With HSE06+D3, we obtain for C22H16N2 (P21/c) (at 2 GPa) a lattice constant a of 8.937 Å, a length of lattice vector b of 7.038 Å, a cell length c of 11.41 Å, a density ρ of 1.432 g/cm3, a mean NN distance of 1.147 Å and a shortest N nearest-neighbour distance of 1.322 Å. In the lab, C22H16N2 (P21/c) shows a = 9.059, b = 7.515, c = 12.102 Å (single crystal, 120 K, single-crystal X-ray diffraction, on the paper's own axes).
With DFT-PBEsol, we obtain for intermetallic Nb3Ag (P4/nmm, No. 129) a C33 of 234.8 GPa, a C44 of 20.64 GPa, a Poisson's ratio (Voigt–Reuss–Hill average) of 0.396, a longitudinal wave velocity of the polycrystalline aggregate of 4.879 km s⁻¹, a vt (polycrystal) of 2.021 km s⁻¹ and an elastic Debye temperature θD of 263.0 K.
With SCAN, we obtain for ZrSiC2 (P63mc, No. 186) a hole effective mass (harmonic mean over directions) of 0.290 mₑ.
With mBEEF, we obtain for La4RhAg3 (Pmm2) (-2.25% biaxial strain in the (100) plane, other dimensions held) a calculated energy gap of 0.0 eV.